Task: estimate the r2SCAN result for In₃Ga₂As₄Sb (No. 44) (remark: doubtful: it includes the strain energy of another functional's geometry).
Answer: formation energy -0.35 eV atom⁻¹

Experimentally, PdSi (Pnma) has a formation enthalpy of -57.8 kJ/mol, or -0.3 eV/atom.
Task: estimate the PBEsol result for MnP-type PdSi (Pnma).
Answer: formation energy -0.63 eV atom⁻¹

In experiments on Bi3Se4 (R-3m), the formation enthalpy is -204.5 kJ/mol, or -0.3028 eV/atom (powder, 298 K, EMF of concentration cells).
Q: What does r2SCAN+rVV10 give for Bi₃Se₄ (No. 166)?
A: The formation energy is -0.34 eV atom⁻¹.

Task: estimate the r2SCAN result for a sheet of SnGeS4 (P2/m) (1 layer) (remark: doubtful: it includes the strain energy of another functional's geometry).
Answer: formation energy -0.35 eV atom⁻¹